* Sc$_{2}$Ti$_{3}$N$_{4}$ (P-3m1, No. 164), +2% biaxial strain in the (0001) plane: MACE-MPA-0 (machine-learned potential) atomic volume 11.7 Å^3/atom
* C$_{2}$H$_{5}$N$_{7}$O$_{4}$ (P2$_{1}$/c, No. 14), at 1.5 GPa: r²SCAN+D3(BJ) atomic volume 8.6 Å^3/atom [experimental value: C2H5N7O4 (P21/c) at ambient pressure: volume 9.37 Å³/atom (153 K, diffraction)]
* C$_{5}$BCl$_{2}$MnO$_{5}$ (Fdd2, No. 43), at 2 GPa: SevenNet-0+D3(BJ) (machine-learned potential) atomic volume 14.6 Å^3/atom [experimental value: C5BCl2MnO5 (Fdd2) at ambient pressure: volume 17.30 Å³/atom (173 K, diffraction)]
* Sc$_{2}$Cr$_{2}$CSi$_{2}$ (C2/m, No. 12), +2% uniaxial strain along [001]: r2SCAN atomic volume 14.3 Å^3/atom
* NiAu$_{3}$In (I4mm, No. 107): r2SCAN atomic volume 16.9 Å^3/atom
* ZrTi$_{6}$C$_{2}$N$_{5}$ (Cm, No. 8), -1% uniaxial strain along [010]: PET-OMat-S (machine-learned potential) atomic volume 10.2 Å^3/atom
* ordered Ta$_{0.75}$Nb$_{0.25}$N (Imm2, No. 44), +1% biaxial strain in the (010) plane: PET-OMat-S (machine-learned potential) atomic volume 11.2 Å^3/atom
* SnSc2Se2Te2 (Imm2): PET-MAD-S 1.6 (machine-learned potential) atomic volume 28.3 Å^3/atom
* C$_{3}$H$_{7}$NO$_{2}$ (P-1, No. 2): r²SCAN+D3(BJ) atomic volume 8.9 Å^3/atom [experimental value: volume 9.91 Å³/atom (diffraction)]
* TaNb$_{3}$Pt$_{4}$Si$_{4}$ (Pm, No. 6): PET-OMat-S (machine-learned potential) atomic volume 15.4 Å^3/atom
* Ag$_{2}$InSbSe$_{4}$ (C2, No. 5): SevenNet-0+D3(BJ) (machine-learned potential) atomic volume 28.8 Å^3/atom
* LuBr$_{3}$ (P6$_{3}$/m, No. 176): rev-vdW-DF2 atomic volume 31.6 Å^3/atom
* LaFeSi (P4/nmm, No. 129), +1.5% biaxial strain in the (100) plane: SevenNet-0 (machine-learned potential) atomic volume 20.4 Å^3/atom
* Zn$_{2}$NF (Fd-3m, No. 227): PBEsol atomic volume 10.9 Å^3/atom
* Nb$_{4}$Mo$_{2}$Co$_{7}$ (R3m, No. 160), +2.4% biaxial strain in the (0001) plane: MACE-MPA-0 (machine-learned potential) atomic volume 13.8 Å^3/atom
* CaAl$_{2}$Bi$_{2}$ (P6$_{3}$/mmc, No. 194): r2SCAN atomic volume 30.4 Å^3/atom
* Ni5CuAl4 (P4/mmm): PET-OMat-S (machine-learned potential) atomic volume 11.8 Å^3/atom
* Zr$_{12}$Cu$_{3}$Ni (I4/mmm, No. 139): MACE-MPA-0 (machine-learned potential) atomic volume 20.2 Å^3/atom
* BaCuAg$_{2}$In (I4mm, No. 107), -1.5% uniaxial strain along [001]: PET-OMat-S (machine-learned potential) atomic volume 25.0 Å^3/atom
* Sc2BC2 (I4/mmm), -0.75% biaxial strain in the (001) plane: MACE-MPA-0 (machine-learned potential) atomic volume 11.5 Å^3/atom
* HoAs$_{2}$O$_{4}$Cl (P4/mmm, No. 123): r2SCAN atomic volume 13.9 Å^3/atom
* chalcopyrite MgSiN2 (I-42d): PBEsol atomic volume 10.6 Å^3/atom
* Y$_{3}$AsOS$_{2}$ (C2/m, No. 12): MACE-MPA-0 (machine-learned potential) atomic volume 22.1 Å^3/atom
* Ti3TaMg2C2 (P3m1): r2SCAN atomic volume 15.5 Å^3/atom